compound & symmetry & system & functional & mean atomic volume [Å3/atom] & measured \\
\hline
Bi$_{2}$O$_{2}$Te & I4/mmm, no. 139 & (110)-plane biaxial strain: +1.6% & r2SCAN meta-GGA & 20.8 & - \\
TaP & I41md & -1.6% uniaxial strain along [110] & revTPSS & 15.4 & - \\
yttrium selenide Y$_{2}$Se$_{3}$ & C2/m, no. 12 & - & DFT-LDA & 26.8 & - \\
Sn$_{2}$CGe & R3m, no. 160 & - & r2SCAN meta-GGA & 22.0 & - \\
rubidium zinc tin telluride Rb$_{2}$ZnSnTe$_{4}$ & I-42m, no. 121 & - & DFT (PBEsol) & 33.9 & - \\
Cd2Sn2As2BiSb & C2 & at 2 GPa & r2SCAN+SOC & 30.9 & - \\
TlPbGaF6 & P3 & - & PET-MAD-S 1.6 (machine-learned potential) & 15.6 & - \\
Si$_{3}$Ge$_{7}$ & R3m, no. 160 & (0001)-plane biaxial strain: -2% & AM05 & 21.5 & - \\
titanium palladium antimonide Ti$_{6}$PdSb$_{2}$ & P-62m, no. 189 & - & LAK & 18.6 & - \\
intermetallic PtPd$_{3}$ & Cmmm, no. 65 & - & DFT-LDA & 14.3 & - \\
intermetallic RhPt$_{2}$Al$_{2}$ & P-3m1, no. 164 & - & vdW-DF3-opt1 & 15.2 & - \\
Hg$_{2}$SbI$_{2}$ & P-1, no. 2 & - & r2SCAN+D3(BJ)-ATM & 36.5 & - \\
rubidium cadmium chloride RbCdCl$_{3}$ & P6$_{3}$/mmc, no. 194 & - & DFT (PBEsol) & 28.3 & RbCdCl3 (Pnma): volume = 26.90 Å³/atom (diffraction) \\
Ti$_{2}$V$_{2}$CN$_{3}$ & Cmmm, no. 65 & - & r2SCAN meta-GGA & 9.2 & - \\
La2Ge2Te & R-3m & - & PET-OMat-S (machine-learned potential) & 28.4 & - \\
Sn$_{2}$Ge$_{7}$Si & Cm, no. 8 & - & BEEF-vdW & 26.2 & - \\
Cu$_{2}$B$_{2}$STe$_{3}$ & C2, no. 5 & - & PET-MAD-S 1.6 (machine-learned potential) & 19.6 & - \\
NbTi$_{2}$SiC$_{4}$ & P3m1, no. 156 & - & MACE-MPA-0 (machine-learned potential) & 12.9 & - \\
hexagonal diamond Si & P6$_{3}$/mmc, no. 194 & - & r2SCAN meta-GGA & 20.1 & Si (Fd-3m): volume = 20.02 Å³/atom (diffraction) \\
TiNiCuSi2 & I-4m2 & - & DFT (PBEsol) & 12.9 & - \\
YMn2Ga2C & P4/mmm & -1% uniaxial strain along [100] & DFT (PBEsol) & 13.5 & - \\
intermetallic Cu$_{2}$Al & I4/mmm, no. 139 & - & DFT (PBEsol) & 12.2 & - \\
TeO3 & R-3c & at 8 GPa & PET-OMat-S+D3(BJ) (machine-learned potential) & 11.0 & TeO3 (R-3c) at ambient pressure: volume = 11.27 Å³/atom (diffraction) \\
In2SnBi2 & C2/m & +1% biaxial strain in the (100) plane & HSE06 hybrid DFT & 29.6 & - \\
titanium arsenide Ti$_{2}$As & P4/nmm, no. 129 & - & HSE06 hybrid DFT & 15.7 & - \\
scheelite-type CaMoO$_{4}$ & I4$_{1}$/a, no. 88 & (110)-plane biaxial strain: -0.5% & DFT (PBEsol) & 12.7 & unstrained CaMoO4 (I41/a): volume = 12.98 Å³/atom (diffraction) \\
Li2AgPSe4 & I-42m & - & r2SCAN meta-GGA & 23.2 & - \\
scandium indium gallium nitride Sc$_{3}$In$_{3}$Ga$_{2}$N$_{8}$ & P2/m, no. 10 & (010)-plane biaxial strain: +2.4% & DFT (PBEsol) & 11.7 & - \\
intermetallic Y$_{2}$ZnNi$_{3}$ & R-3m, no. 166 & - & vdW-DF-C09 & 15.4 & - \\
Cu$_{3}$AsS$_{2}$Se$_{2}$ & C2, no. 5 & - & MS1 & 19.8 & - \\
Pb$_{4}$SSe$_{2}$Te & P2/m, no. 10 & (001)-plane biaxial strain: -1.6% & optB88-vdW & 30.6 & - \\
yttrium niobium oxide Y$_{6}$NbO$_{12}$ & R-3, no. 148 & - & MACE-MPA-0 (machine-learned potential) & 14.0 & - \\